Simulation summary

Formula & Space group & Case & Theory & Remark & Result & experimental value \\
\hline
Ag3 Au1 Ni6 Sn2 & P3m1 & - & PET-OMat-S (machine-learned potential) & - & E$_{f}$ 0.0 eV per atom & - \\
In1 Mg2 Rh3 & P4/mmm & In-site Sn, substituted fraction x = 1/4 & HSE06 & - & density of electronic states g(E) within roughly 0.4 eV on either side of the Fermi level 0.304 states/eV per atom & - \\
Al2 Ga2 N3 P1(11$\bar{2}$0) & R3m & 8.2-Å-thick slab & r²SCAN+SOC & - & calculated E$_{g}$ 1.0 eV & - \\
Nb1 Ru5 Ti4 & P4/mmm & - & PBEsol & - & E$_{f}$ -0.6 eV per atom & - \\
InScAl2O6 & Cm & - & MACE-MPA-0 (machine-learned potential) & doubtful: the cell and its end members may not have kept one structure & enthalpy of mixing ΔH$_{mix}$ from the Cm end members InSc$_{3}$O$_{6}$ and InAl$_{3}$O$_{6}$ 32.20 meV per atom & - \\
GeCu2O4 & C2/c & Au substituting for Cu, 1 in 8 & r2SCAN & doubtful: the moment doesn't fit the electron count, so bands are partly filled on this k-mesh & cell spin magnetic moment 1.84 Bohr magnetons; largest local magnetic moment (spin contribution) 0.680 Bohr magnetons & - \\
Zr2RhPt3Si4 & P-4m2 & neutral Rh vacancy, 40-atom cell, from the pure elements & vdW-DF & doubtful: it includes the strain energy of another functional's geometry & E$_{f}$ 1.5 eV & - \\
Ru3Rh2CoAl6 & Immm & - & PBEsol & - & lowest zone-center optical phonon frequency (negative if imaginary) 138.0 cm^-1 & - \\
Sc3Zn7Ga2 & C2/m & (100) surface, 8.5 Å film & r2SCAN & - & E$_{surf}$ 1.1 J/m² & - \\
SrMnSn & P4/nmm & neutral Sr vacancy, 24-atom cell, from the pure elements & r2SCAN & - & E$_{f}$ 2.9 eV & - \\
Al2 Ir1 Ru3 Ta2(110) & P4mm & 10.8-Å-thick slab & HISS & doubtful: it includes the strain energy of another functional's geometry & E$_{surf}$ 2.3 J/m² & - \\
Li6 Nb1 O8 Ta1 & P$\bar{1}$ & - & PBEsol & - & directionally averaged hole effective mass (harmonic mean) 1.262 m_0 & - \\
As2 La1 Mg1 Ni2(11$\bar{2}$0) & P$\bar{3}$m1 & 8.2-Å-thick slab & EV93 & - & work function Φ 3.3 eV & - \\
Cr1 Ir1 Zn7 & Imm2 & - & r2SCAN & - & density of electronic states g(E) within roughly 0.4 eV on either side of the Fermi level 0.364 states/eV per atom; spin polarisation of the electronic states near the Fermi level 3.59 %; largest local magnetic moment (spin contribution) 3.524 Bohr magnetons; enthalpy of mixing ΔH$_{mix}$ from the I4/mmm end members CrIr$_{8}$ and CrZn$_{8}$ -67.22 meV per atom & - \\
In8 Pd23 Si1 & I$\bar{4}$m2 & - & TM & - & density of electronic states g(E) within roughly 0.4 eV on either side of the Fermi level 0.453 states/eV per atom & - \\
wurtzite zinc telluride & - & Zn-site Ge, substituted fraction x = 1/18 & HSE06 & - & calculated widest gap in the density of states around E$_{F}$ 1.478 eV; calculated highest occupied to lowest unoccupied eigenvalue gap 1.478 eV & ZnTe (P63mc): band gap = 2.3 eV (nanostructure, micro-photoluminescence of single nanowires at room temperature) \\
C1 Ge5 Si6 & Pm & Ge-site H (site 2 of 5), substituted fraction x = 1/20 & HSE06 & - & density of electronic states g(E) within roughly 0.4 eV on either side of the Fermi level 0.103 states/eV per atom & - \\
Ga2 Ge1 Rh2 & P$\bar{3}$m1 & - & PBEsol+DMFT & - & highest long-lived on-site d-electron moment in the paramagnetic (PM) phase 0.039 Bohr magnetons; largest instantaneous d-shell magnetic moment 1.167 Bohr magnetons & - \\
Pd1 Pt1 Si2 & Pmn2$_{1}$ & - & HSE06 & - & polycrystalline shear wave velocity 2.806 km/s; θ$_{D}$ from elastic constants 380.8 K & - \\
In1 S2 Sb1 & R$\bar{3}$m & - & AM05 & - & density of electronic states g(E) within roughly 0.4 eV on either side of the Fermi level 0.175 states/eV per atom & - \\
Sr2Cu3Ga4Ge & P-4m2 & Al substituting for Ge, 1 in 4 & r2SCAN & - & lattice parameter a 4.242 angstrom; c-axis length 10.63 angstrom; average distance from the impurity site to the 4 nearest atoms 2.597 angstrom; relative change in mean atomic volume 0.047 % & - \\
Nb7 Pt1 & R$\bar{3}$m & Pt-site Pd, substituted fraction x = 1/4 & r²SCAN+SOC & doubtful: it includes the strain energy of another functional's geometry & substitutional energy 1.1 eV & - \\
Al1 In1 Mg6 & P4/mmm & Mg-site Cd (next to 4 In and 8 Mg), substituted fraction x = 1/24 & r2SCAN & - & substitutional energy 0.0 eV & - \\
Rb2PtC4N4 & Imma & P substituting for N (2-fold site), 1 in 16 & B1WC & - & calculated widest gap in the density of states around E$_{F}$ 3.531 eV; calculated highest occupied to lowest unoccupied eigenvalue gap 3.531 eV & - \\